DFT results

monoclinic F₃Nb₂O₂ (No. 15), under biaxial strain of +3% in the (001) plane by PBEsol → lattice parameter a 13.32 Å, length of lattice vector b 5.315 Å, cell parameter along the c axis 5.581 Å, volumetric mass density 4.955 g/cc, avg. NN distance r_NN 2.025 Å, shortest F–neighbor distance in the first coordination shell 2.080 Å; vs measured: F3Nb2O2 (C2/c): b = 5.161 Å (X-ray diffraction, on the paper's own axes)
trigonal ReSSe (No. 164) by PBE+D3(BJ) → elastic stiffness constant C33 73.91 GPa, elastic stiffness constant C44 18.38 GPa, Poisson's ratio from the Hill-averaged bulk and shear moduli 0.266
hexagonal La₂O₃ (No. 191), (0001) plane strained biaxially by +2%, remaining dimensions unchanged by LDA → direction-averaged optical dielectric constant 3.677, mean long-wavelength refractive index 1.917; vs measured: unstrained La2O3 (P-3m1): electronic permittivity 4 (from refractive index squared); unstrained La2O3 (phase not stated): refractive index 1.88 (at 525 nm, approximate, for 500-550 nm)
CoAs2 (Pnnm) by PBE → DOS near E_F (about ±0.2 eV) 0.348 states/eV per atom
BiSb₅Te₉, nanosheet, uniaxial strain ε_yy = -1%, y in-plane and ⊥ shortest lattice vector by PBE → harmonic average of the effective mass of holes over crystal directions 0.554 m_e, strain-induced change in total energy 0.559 meV per atom, uniaxial membrane stress (negative in compression) -0.546 N/m
tetragonal GeMnNa₂S₄ (No. 121), under biaxial strain of -2.4% in the (110) plane by LDA → net magnetic moment μ 0.00 μB per atom
rock-salt AsZr by PET-OMat-S (machine-learned potential) → ΔE relative to P63/mmc 61.79 meV per atom
CuMnO2 (P4/mmm), at 6 GPa by PBEsol → DOS near E_F (about ±0.4 eV) 0.421 states/eV per atom, maximum atom-resolved spin moment 3.694 μB; vs measured: CuMnO2 (triclinic, magnetically ordered, P-1) at ambient pressure: ordered moment 3.05 μB (powder, for Mn, earlier neutron diffraction)
BaGaGeH (P3m1) by PBE → atomic volume 21.7 A^3/atom
B19 IrMo (No. 51) by PBE (remark: doubtful: it includes the strain energy of another functional's geometry) → E_f -0.32 eV atom⁻¹
alpha-AlLiO₂, +1.6% strain applied along the [1-100] axis by CHGNet 0.3.0+D3(BJ) (machine-learned potential) (remark: without LO-TO splitting) → highest Γ-point phonon frequency 642 cm⁻¹
trigonal SeTaTe₃W (No. 156) by LDA → DOS near E_F (about ±0.2 eV) 0.531 states/eV per atom
tetragonal AlCd₃ (No. 123) by PBEsol → DOS near E_F (about ±0.2 eV) 0.386 states/eV per atom
hexagonal AlGaIn₂O₆ (No. 187), under biaxial strain of +2% in the (0001) plane by PBE → lattice parameter a 3.393 Å, cell parameter along the c axis 11.89 Å, volumetric mass density 5.914 g/cc, avg. NN distance r_NN 1.989 Å, shortest Ga–neighbor distance in the first coordination shell 1.959 Å, maximum distance from Ga to its first-shell neighbors 1.979 Å
HfZrSe3S3 (Pm) by PBE+D3(BJ) (remark: doubtful: the gap is so narrow that the bands may be inverted) → harmonic average of the effective mass of holes over crystal directions 0.537 m_e
rhombohedral BiNaO₈Ti₄ (No. 160) by SevenNet-0 (machine-learned potential) → Voigt–Reuss–Hill shear modulus 26.45 GPa, E_Hill 73.99 GPa, elastic stiffness constant C11 181.6 GPa, elastic stiffness constant C12 92.53 GPa, elastic stiffness constant C13 89.77 GPa, elastic stiffness constant C33 186.9 GPa